Q: What does PBE give for thortveitite-type In2Ge2O7 in C2/m (external pressure of 12 GPa)?
A: The volume is 12.4 Å³/atom.
In experiments on In2Ge2O7 (C2/m) at ambient pressure, the volume is 12.54 Å³/atom (diffraction).

Q: What does LDA give for In2BAs3 in P3m1?
A: The density of states within about 0.2 eV of the Fermi level is 0.069 states/eV per atom.

Task: estimate the PBE+U result for GdFeB4 in Pbam.
Answer: largest spin moment on one atom 6.870 μB

Task: estimate the r2SCAN result for SrCdDySbO6 in F-43m.
Answer: net magnetic moment 0.53 μB/atom

Q: What does PBE+D3(BJ) give for Ge3S5Se in P3m1?
A: The density is 4.254 g/cm³, the mean distance to the nearest neighbour is 2.435 Å, the lattice constant a is 3.439 Å, the lattice constant c is 17.42 Å and the mean distance from the Ge site to its 6 nearest neighbours is 2.441 Å.

Q: What does r2SCAN give for a 2D slab of Sb2Te3?
A: The hole mass (harmonic mean over directions) is 0.740 m_e.

Q: What does HSE03 give for Al7PAs5Sb in Cm (lattice parameters set to Ga7PAs5Sb values)?
A: The calculated smallest direct gap is 1.330 eV.

Task: estimate the PET-OMat-S (machine-learned potential) result for Ru4SbP in P4mm.
Answer: lowest optical phonon at the zone centre (negative if imaginary) 91.56 cm⁻¹

Task: estimate the PET-OMat-S (machine-learned potential) result for Fe2Co3Ni2 in I4mm.
Answer: formation energy 0.01 eV/atom

Q: What does PBEsol give for GaAlSe3 in R-3?
A: The volume is 20.8 Å³/atom.

Task: estimate the PBEsol result for CaPbTi2O6 in Pmm2 (-0.75% [010] uniaxial strain).
Answer: energy relative to the unstrained cell 0.276 meV/atom and uniaxial stress, positive in tension -0.981 GPa

Task: estimate the PBE result for spinel LiTi2O4 in Fd-3m (+4.5% biaxial strain in the (001) plane).
Answer: density of states within about 0.4 eV of the Fermi level 0.359 states/eV per atom, energy relative to the unstrained cell 25.22 meV/atom and mean in-plane stress, positive in tension 8.119 GPa

Task: estimate the GW (G0W0 from PBEsol) result for beta-InSe in P63/mmc.
Answer: calculated band gap 0.96 eV
In the lab, it shows a band gap of 1.34 eV (12 K, photoluminescence).

Q: What does LDA give for Ta2WCN2 in Pm ((010) plane strained biaxially by +2.4%, remaining dimensions unchanged)?
A: The density of states within about 0.2 eV of the Fermi level is 0.156 states/eV per atom.

Q: What does PBE give for B3Al2As5 in C2?
A: The longitudinal speed of sound in a polycrystal is 6.607 km/s, the transverse speed of sound in a polycrystal is 4.023 km/s and the elastic Debye temperature is 510.5 K.

Task: estimate the PBEsol result for ordered Sn0.5Ge2.5N4 in R-3m ((11-20) plane strained biaxially by -2.4%, remaining dimensions unchanged).
Answer: energy relative to the unstrained cell 22.84 meV/atom and mean in-plane stress, positive in tension -14.94 GPa